Simulation summary

Calculations on Ti substituting for As (6-fold site) in As2Se3 (C2/m) (4.17% Ti) with HSE06 yield a calculated largest energy gap near the Fermi level of 0.957 eV. Experiment gives undoped As2Se3 (amorphous) an optical gap of 1.76 eV (300 K, liquid quenched).
With HSE06, we obtain for neutral antisite I on the vanadium sublattice (I_V) in a sheet of VMgI4 (36-atom cell) a calculated largest energy gap near the Fermi level of 2.014 eV, a calculated occupied-unoccupied gap of 0.807 eV, a total spin moment m_s of the cell of 16 μ_B and a largest local spin magnetic moment μ_spin of 2.820 μ_B.
With HSE06, we obtain for thortveitite-type scandium disilicate a calculated largest energy gap near the Fermi level of 6.472 eV and a calculated occupied-unoccupied gap of 6.472 eV.
With HSE06, we obtain for an Au substitutional on Ag (AuAg) (10-fold site) in AgSrO2 (C2/m, no. 12) (1 in 6) a calculated largest energy gap near the Fermi level of 1.512 eV and a calculated occupied-unoccupied gap of 1.512 eV.
Calculations on PdGd2BaO5 (P4/mbm, no. 127) with DD-RSH-CAM yield a calculated largest energy gap near the Fermi level of 5.175 eV, a calculated occupied-unoccupied gap of 5.175 eV and a largest local spin magnetic moment μ_spin of 6.977 μ_B.
Calculations on a neutral missing Cl atom (VCl) (site 2 of 3) in Mo2TlO2Cl7 (Pmmn, no. 59) (24-atom cell) with HSE06 (remark: doubtful) yield a calculated largest energy gap near the Fermi level of 0.777 eV.
With HSE06, we obtain for C substituting for O (3-fold site) in SrSnO3 (Imma) (1 in 18) a calculated largest energy gap near the Fermi level of 2.651 eV, a calculated occupied-unoccupied gap of 2.651 eV, a total spin moment m_s of the cell of 2 μ_B and a largest local spin magnetic moment μ_spin of 1.235 μ_B. In experiments on undoped SrSnO3 (Pnma), the band gap is 4.1 eV.
With HSE06, we obtain for neutral interstitial Cu (Cu_i) in TlKCl2 (R-3m, no. 166) (28-atom cell) a calculated largest energy gap near the Fermi level of 4.063 eV and a calculated occupied-unoccupied gap of 0.000 eV.
Calculations on Ba3SSe2 (C2/c, no. 15) with LDA yield a calculated largest energy gap near the Fermi level of 2.181 eV and a calculated occupied-unoccupied gap of 2.181 eV.
Calculations on a neutral He interstitial in Cs2NaFeBr6 (I4/mmm) (30-atom cell) with HSE06 (remark: not the ground state) yield a calculated largest energy gap near the Fermi level of 2.305 eV, a calculated occupied-unoccupied gap of 2.305 eV, a total spin moment m_s of the cell of 15 μ_B and a largest local spin magnetic moment μ_spin of 4.120 μ_B.
With DSH, we obtain for H3SBr (R3m) a calculated largest energy gap near the Fermi level of 6.788 eV and a calculated occupied-unoccupied gap of 6.788 eV.
With HSE06, we obtain for neutral antisite vanadium on the Ag sublattice in VAg3Se4 (P-43m, no. 215) (32-atom cell) (remark: doubtful: the run may have ended in a false, metastable or unconverged electronic or spin state) a calculated largest energy gap near the Fermi level of 1.347 eV, a calculated occupied-unoccupied gap of 1.347 eV, a total spin moment m_s of the cell of 2 μ_B and a largest local spin magnetic moment μ_spin of 1.038 μ_B.
With revM06, we obtain for VCsCl6 (F-43m, no. 216) a calculated largest energy gap near the Fermi level of 3.884 eV and a calculated occupied-unoccupied gap of 3.884 eV.
With HISS, we obtain for a Br substitutional on O (BrO) (site 1 of 3) in CrYO4F (C2/m, no. 12) (1 in 16) a calculated largest energy gap near the Fermi level of 3.675 eV, a calculated occupied-unoccupied gap of 3.675 eV, a total spin moment m_s of the cell of 1 μ_B and a largest local spin magnetic moment μ_spin of 0.818 μ_B.
With DSH, we obtain for magnesium orthosilicate (Mg2SiO4) (P-3m1, no. 164) a calculated largest energy gap near the Fermi level of 8.926 eV and a calculated occupied-unoccupied gap of 8.926 eV. As measured, Mg2SiO4 (forsterite, Pnma) has an optical gap of 7.5 eV (single crystal, onset of absorption, possibly excitonic, band gap may be higher, optical transmission).
Calculations on In3GaSe2S2 (P3m1) with vdW-DF3-opt1 yield a calculated largest energy gap near the Fermi level of 0.471 eV and a calculated occupied-unoccupied gap of 0.471 eV.
With HSE06, we obtain for 1T-hafnium diselenide a calculated largest energy gap near the Fermi level of 1.180 eV and a calculated occupied-unoccupied gap of 1.180 eV. Measurements on it find a band gap of 1.13 eV (n-type).
Calculations on magnesium metavanadate (MgV2O6) (C2/m, no. 12) with r2SCAN yield a calculated largest energy gap near the Fermi level of 2.948 eV and a calculated occupied-unoccupied gap of 2.948 eV.
Calculations on a sheet of Th2S2SeH2 with HSE06 yield a calculated largest energy gap near the Fermi level of 3.659 eV and a calculated occupied-unoccupied gap of 3.659 eV.
Calculations on Sc4C3 (I-43d) with r2SCAN yield a calculated largest energy gap near the Fermi level of 0.586 eV and a calculated occupied-unoccupied gap of 0.586 eV.
Calculations on zircon-type scandium vanadate with PBEsol+U yield a calculated largest energy gap near the Fermi level of 2.814 eV and a calculated occupied-unoccupied gap of 2.814 eV. Experiment gives it an optical gap of 3.49 eV (77 K, lowest band of the luminescence excitation spectrum).
With HSE06, we obtain for BiTlNaCs (R3m, no. 160) a calculated largest energy gap near the Fermi level of 0.846 eV and a calculated occupied-unoccupied gap of 0.846 eV.
Calculations on a Ca substitutional on Cd (CaCd) in wurtzite cadmium sulfide (1 in 18) with r2SCAN0 yield a calculated largest energy gap near the Fermi level of 3.266 eV and a calculated occupied-unoccupied gap of 3.266 eV. Experimentally, undoped CdS (P63mc) has a band gap of 2.4 eV (bulk).
Calculations on Ga2In4PAs5 (Pmm2, no. 25) with HSE06 yield a calculated largest energy gap near the Fermi level of 0.669 eV and a calculated occupied-unoccupied gap of 0.669 eV.